{"compound": "AlCuSTe", "space_group": "#24", "system": "point defect Cd_Al, substitution level 1/8", "method": "r²SCAN", "calculated largest Eg near the Fermi energy [eV]": 1.069, "calculated highest occupied to lowest unoccupied eigenvalue gap [eV]": 0.000}
{"compound": "B-diniobium pentoxide", "space_group": "#15", "system": "point defect Y_Nb, substitution level 1/8", "method": "DD-r2SCANH", "remark": "doubtful", "calculated largest Eg near the Fermi energy [eV]": 1.756, "experiment": "undoped Nb2O5 (amorphous): band gap = 3.4 eV"}
{"compound": "Cu2ZnSnS4", "space_group": "I-42m", "method": "CAM-B3LYP", "calculated largest Eg near the Fermi energy [eV]": 4.026, "calculated highest occupied to lowest unoccupied eigenvalue gap [eV]": 4.026}
{"compound": "ZnRb2Te2", "space_group": "#72", "system": "point defect Se_Te, substitution level 1/12", "method": "DD-RSH-CAM", "calculated largest Eg near the Fermi energy [eV]": 3.580, "calculated highest occupied to lowest unoccupied eigenvalue gap [eV]": 3.580}
{"compound": "ordered Ga0.25Al0.75P0.25Sb0.75", "space_group": "#6", "system": "point defect In_Al (site 1 of 3), substitution level 1/12", "method": "DD-r2SCANH", "calculated largest Eg near the Fermi energy [eV]": 1.104, "calculated highest occupied to lowest unoccupied eigenvalue gap [eV]": 1.104}
{"compound": "Ga5InP6", "space_group": "#3", "method": "GGA-PBEsol", "calculated largest Eg near the Fermi energy [eV]": 1.408, "calculated highest occupied to lowest unoccupied eigenvalue gap [eV]": 1.408}
{"compound": "BaSi2", "space_group": "Pnma", "system": "O substituting for Si (site 2 of 3), 1 in 16", "method": "GGA-PBEsol", "calculated largest Eg near the Fermi energy [eV]": 0.590, "calculated highest occupied to lowest unoccupied eigenvalue gap [eV]": 0.000, "experiment": "undoped BaSi2 (Pnma): band gap = 1.3 eV"}
{"compound": "orthorhombic silver aluminium oxide", "system": "point defect Se_Ag, substitution level 1/8", "method": "RS-DDH", "calculated largest Eg near the Fermi energy [eV]": 2.356, "calculated highest occupied to lowest unoccupied eigenvalue gap [eV]": 2.356, "net spin magnetization integrated over the cell [μB]": 1, "largest local magnetic moment (spin contribution) [μB]": 0.393, "experiment": "undoped AgAlO2 (orthorhombic β, Pna21): band gap = 2.95 eV"}
{"compound": "InCdRbCl6", "space_group": "#149", "method": "HSE", "calculated largest Eg near the Fermi energy [eV]": 5.007, "calculated highest occupied to lowest unoccupied eigenvalue gap [eV]": 5.007}
{"compound": "Bi2Sb4Se4Te5", "space_group": "#1", "system": "neutral point defect Vac_Te (site 2 of 5), supercell size: 30 atoms", "method": "B1WC", "calculated largest Eg near the Fermi energy [eV]": 0.471, "calculated highest occupied to lowest unoccupied eigenvalue gap [eV]": 0.471}
{"compound": "CaBiO2I", "space_group": "Cmcm", "method": "r2SCAN+D3(BJ)-ATM", "calculated largest Eg near the Fermi energy [eV]": 3.332, "calculated highest occupied to lowest unoccupied eigenvalue gap [eV]": 3.332}
{"compound": "CdRb2Se2O6", "space_group": "#166", "system": "point defect Sb_Se, substitution level 1/6", "method": "GGA-PBEsol", "calculated largest Eg near the Fermi energy [eV]": 2.817, "calculated highest occupied to lowest unoccupied eigenvalue gap [eV]": 0.574, "experiment": "undoped CdRb2Se2O6 (R-3m): band gap = 4.75 eV (powder, UV-vis diffuse reflectance)"}
{"compound": "rhombohedral AlBiO3", "system": "point defect Sb_Al, substitution level 1/8", "method": "r²SCAN", "calculated largest Eg near the Fermi energy [eV]": 1.640, "calculated highest occupied to lowest unoccupied eigenvalue gap [eV]": 1.640}
{"compound": "ordered Hg0.25Zn0.75S", "space_group": "#6", "system": "neutral point defect S_Hg (site 2 of 2), supercell size: 32 atoms", "method": "GGA-PBEsol", "calculated largest Eg near the Fermi energy [eV]": 0.386, "calculated highest occupied to lowest unoccupied eigenvalue gap [eV]": 0.386}
{"compound": "Sb2SSeI2", "space_group": "#6", "system": "point defect Cl_S, substitution level 1/4", "method": "DFT-LDA", "calculated largest Eg near the Fermi energy [eV]": 0.797, "calculated highest occupied to lowest unoccupied eigenvalue gap [eV]": 0.000}
{"compound": "ordered Ga0.25Al0.75Sb", "space_group": "#121", "method": "HISS+SOC", "calculated largest Eg near the Fermi energy [eV]": 1.423, "calculated highest occupied to lowest unoccupied eigenvalue gap [eV]": 1.423}
{"compound": "ordered AlSCl0.5Br0.5", "space_group": "#8", "method": "HSE06+D3(BJ)", "calculated largest Eg near the Fermi energy [eV]": 4.465, "calculated highest occupied to lowest unoccupied eigenvalue gap [eV]": 4.465}
{"compound": "ZnCd2S3", "space_group": "#8", "system": "point defect Se_S (site 5 of 6), substitution level 1/18", "method": "HSE06+SOC", "calculated largest Eg near the Fermi energy [eV]": 2.432, "calculated highest occupied to lowest unoccupied eigenvalue gap [eV]": 2.432}
{"compound": "SnAu2BaS4", "space_group": "#23", "system": "point defect Cl_S, substitution level 1/16", "method": "HSE", "remark": "doubtful", "calculated largest Eg near the Fermi energy [eV]": 0.903}
{"compound": "Cs2Tl3Br5", "space_group": "C2/m", "system": "neutral F interstitial, 30-atom cell", "method": "HSE", "calculated largest Eg near the Fermi energy [eV]": 3.457, "calculated highest occupied to lowest unoccupied eigenvalue gap [eV]": 0.000}
{"compound": "Bi3Sb3Se2Te7", "space_group": "#8", "method": "evGW0@PBEsol", "calculated largest Eg near the Fermi energy [eV]": 0.654, "calculated highest occupied to lowest unoccupied eigenvalue gap [eV]": 0.654}
{"compound": "In2Ga3P5", "space_group": "I-4m2", "system": "neutral Ga vacancy (site 2 of 2), 30-atom cell", "method": "HSE", "calculated largest Eg near the Fermi energy [eV]": 0.838, "calculated highest occupied to lowest unoccupied eigenvalue gap [eV]": 0.295, "net spin magnetization integrated over the cell [μB]": 3, "largest local magnetic moment (spin contribution) [μB]": 0.360, "experiment": "Ga0.6In0.4P (alloy, F-43m): optical gap = 1.85 eV (continuous film 3-3.5 nm thick on GaP(111), made by In ion implantation and annealing, optical absorption edge extrapolation)"}
{"compound": "HgCd2Mg3S6", "space_group": "#8", "method": "r2SCAN+D4", "calculated largest Eg near the Fermi energy [eV]": 1.979, "calculated highest occupied to lowest unoccupied eigenvalue gap [eV]": 1.979}
{"compound": "ordered LaTa0.5Nb0.5O4", "space_group": "#3", "system": "point defect Zr_La (site 1 of 2), substitution level 1/4", "method": "GW (G₀W₀@r2SCAN)", "calculated largest Eg near the Fermi energy [eV]": 3.079, "calculated highest occupied to lowest unoccupied eigenvalue gap [eV]": 1.627}